1. hexagonal CaMg<sub>4</sub>Y in P-6m2, #187: DFT (PBEsol) (remark: doubtful) density of states within about 0.4 eV of the Fermi level 0.838 states/eV per atom
2. ZnTe in F-43m, -1.2% biaxial strain in the (001) plane: DFT (PBE) (remark: without LO-TO splitting) top optical phonon 172 cm-1; vs experimental value: unstrained ZnTe (zinc blende, F-43m): highest zone-centre phonon = 177 cm⁻¹ (single crystal, 300 K, off-resonance Raman)
3. cubic Ag<sub>3</sub>NbSe<sub>4</sub> in P-43m, #215: DFT (PBE) static permittivity 6.0
4. trigonal Cu<sub>2</sub>InGaO<sub>4</sub> in P-3m1, #164: DFT (PBEsol) elastic constant C33 419.0 GPa, elastic constant C44 22.97 GPa, Poisson's ratio (Hill average) 0.364, longitudinal speed of sound in a polycrystal 5.697 km/s, transverse speed of sound in a polycrystal 2.637 km/s, elastic Debye temperature 384.0 K
5. HfMoSe4, sheet: DFT (LDA) work function 5.87 eV
6. trigonal ZnSiPAs in P3m1, #156: DFT (PBEsol) (remark: without LO-TO splitting) top optical phonon 507 cm-1
7. rhombohedral PdAu in R-3m, #166, +1.5% biaxial strain in the (0001) plane: EAM (force field) volume 16.0 Å³/atom
8. cubic Li<sub>3</sub>NbS<sub>4</sub> in P-43m, #215: DFT (PBEsol) volume 27.1 Å³/atom
9. zinc-blende CuCl in F-43m: PET-OMat-S (machine-learned potential) shear modulus (Hill average) 9.87 GPa, Young's modulus (Hill average) 27.84 GPa, elastic constant C11 59.22 GPa, elastic constant C12 48.24 GPa, elastic constant C44 14.60 GPa, Poisson's ratio (Hill average) 0.411; vs experimental value: shear modulus = 8.9 GPa, Young's modulus = 24.8 GPa, C11 = 45.5 GPa (cubic), C12 = 36.2 GPa (sphalerite, 300 K), C44 = 15.7 GPa (cubic ZnS structure), Poisson's ratio = 0.396 (zincblende, Hill average from single-crystal stiffnesses, ultrasonic pulse)
10. wurtzite HgTe: PW91 volume 36.7 Å³/atom; vs experimental value: HgTe (F-43m): volume = 33.85 Å³/atom (diffraction)
11. AlN in Fm-3m: DFT (PBEsol) lattice constant a 4.045 Å, density 4.114 g/cm³, mean distance to the nearest neighbour 2.022 Å, shortest distance from Al to its first shell of neighbours 2.022 Å, longest distance from Al to its first shell of neighbours 2.022 Å; vs experimental value: a = 4.04 Å (rocksalt); AlN (hexagonal, P63mc): density = 3.2 g/cm³
12. trigonal BaMg<sub>2</sub>P<sub>2</sub> in P-3m1, #164: PBE+D3(BJ) calculated band gap 1.38 eV
13. PbSe, sheet: rSCAN (remark: doubtful) electron affinity 2.61 eV
14. monoclinic Hf<sub>5</sub>NbN<sub>6</sub> in C2/m, #12, -1% uniaxial strain along [100]: DFT (PBEsol) volume 11.1 Å³/atom
15. alpha-Ti in P6<sub>3</sub>/mmc, #194: EAM (force field) volume 17.9 Å³/atom; vs experimental value: volume = 17.64 Å³/atom (diffraction)
16. trigonal Te in P3121: PBE+D3(BJ) lattice constant a 4.293 Å, lattice constant c 5.963 Å, density 6.681 g/cm³, mean distance to the nearest neighbour 2.908 Å, shortest distance from Te to its first shell of neighbours 2.908 Å, longest distance from Te to its first shell of neighbours 2.908 Å; vs experimental value: a = 4.45, c = 5.93 Å (α), density = 6.24 g/cm³ (hexagonal-rhombohedral, 293 K)
17. monoclinic Hg<sub>4</sub>Cr<sub>2</sub>As<sub>3</sub>I<sub>3</sub> in Pm, #6, +0.75% biaxial strain in the (100) plane: DFT (PBEsol) volume 30.3 Å³/atom
18. orthorhombic LiFe<sub>5</sub>O<sub>4</sub>F<sub>8</sub> in Cmmm, #65: PBE+U largest spin moment on one atom 4.330 μB
19. orthorhombic Cd<sub>5</sub>Al<sub>3</sub> in Amm2, #38, -0.5% biaxial strain in the (001) plane: PET-OMat-S (machine-learned potential) (remark: doubtful) energy relative to the unstrained cell 0.328 meV/atom, mean in-plane stress, positive in tension -0.469 GPa
20. CsCl-type CoSi in Pm-3m, #221: SevenNet-0 (machine-learned potential) volume 10.8 Å³/atom
21. tetragonal Rb<sub>3</sub>TaO<sub>8</sub> in I-42m, #121, on the lattice of Cs3TaO8: DFT (PBEsol) (remark: without LO-TO splitting) top optical phonon 896 cm-1; vs experimental value: unstrained Rb3TaO8 (I-42m): highest zone-centre phonon = 831 cm⁻¹ (powder, room-temperature Raman)
22. SnTe, sheet, -0.75% uniaxial strain in its plane, at right angles to a shortest lattice vector: DFT (PBEsol) (remark: doubtful: the k-points may have missed a band edge, or a crossing of bands) electron affinity 3.44 eV
23. trigonal TiMoN<sub>2</sub> in P-3m1, #164: PET-OMAD-S (machine-learned potential) volume 9.6 Å³/atom
24. tetragonal rutile SnO<sub>2</sub>, +1.6% biaxial strain in the (001) plane: PET-MAD-S 1.6 (machine-learned potential) energy relative to the unstrained cell 5.877 meV/atom, mean in-plane stress, positive in tension 4.734 GPa
25. orthorhombic NbTaRuCo<sub>5</sub> in Pmm2, #25, at 7.5 GPa: WC density of states within about 0.2 eV of the Fermi level 0.961 states/eV per atom
26. monoclinic SnSi<sub>3</sub>O<sub>8</sub> in P2/m, #10, -1.6% biaxial strain in the (001) plane: DFT (PBEsol) mean electron mass 0.45 m_e
27. In<sub>2</sub>SeS, two-dimensional structure, +2.4% biaxial strain in its plane: DFT (PBEsol) energy relative to the unstrained cell 8.400 meV/atom, mean in-plane stress, positive in tension 1.634 N/m
28. 4H-SiC in P63mc, -1% biaxial strain in the (10-10) plane: DFT (PBEsol) lattice constant c 9.993 Å, density 3.257 g/cm³, mean distance to the nearest neighbour 1.877 Å, shortest distance from Si to its first shell of neighbours 1.876 Å, longest distance from Si to its first shell of neighbours 1.885 Å, strain normal to the (10-10) plane 0.367 %; vs experimental value: unstrained SiC (4H, P63mc): a = 3.07, c = 10.1 Å (300 K), density = 3.2 g/cm³
29. tetragonal LuB<sub>4</sub> in P4/mbm, #127: LAK calculated band gap 0.00 eV
30. triclinic TeSe<sub>5</sub> in P1, #1, -2% uniaxial strain along [001]: DFT (PBEsol) lowest optical phonon at the zone centre (negative if imaginary) 57.44 cm⁻¹
31. In2GaAlSe6 in R3: DFT (PBEsol) (remark: without LO-TO splitting) top optical phonon 268 cm-1
32. trigonal CaZrO<sub>3</sub> in P3m1, #156, -2% biaxial strain in the (0001) plane: DFT (LDA) energy relative to the unstrained cell 10.89 meV/atom, mean in-plane stress, positive in tension -7.204 GPa